compound & symmetry & case & theory & remark & volume [Å³/atom] & lab value \\
\hline
CdIr$_{2}$Sc & Fm$\bar{3}$m & - & HSE06 & - & 17 & - \\
Al$_{3}$LaMg$_{4}$ & P4/mmm & - & MS1 & - & 24 & - \\
ZrHf$_{2}$N & Cmmm & - & SCAN & - & 17 & - \\
RhZnF$_{6}$ & P$\bar{3}$ & - & SevenNet-0 (machine-learned potential) & - & 13 & - \\
CuPd$_{3}$Pt$_{2}$ & P4/mmm & - & PBEsol & - & 14 & - \\
CdAuTlS$_{2}$ & P2/c & - & r2SCAN & - & 26 & - \\
Co$_{7}$Fe & Fm$\bar{3}$m & -1% biaxial strain in the (001) plane & CHGNet 0.3.0 (machine-learned potential) & - & 11 & - \\
Ni$_{2}$CoIrSi$_{8}$ & R$\bar{3}$m & at 6 GPa & GFN1-xTB (tight binding) & - & 14 & - \\
HgCd$_{3}$Se$_{2}$Te$_{2}$ & Amm2 & - & HSE06 & - & 32 & - \\
C$_{4}$H$_{5}$F$_{3}$O$_{3}$ & P$\bar{1}$ & at 3 GPa & rVV10 & - & 8 & C4H5F3O3 (P-1) at ambient pressure: volume 9.98 Å³/atom (100 K, diffraction) \\
Fe2CoPt8 & C2/m & - & SevenNet-l3i5 (machine-learned potential) & doubtful: it relaxed to a cell whose proportions differ from the given one's by over 8% & 14 & - \\
B$_{4}$PAsSb$_{2}$ & Amm2 & at 1 GPa & r2SCAN & - & 15 & - \\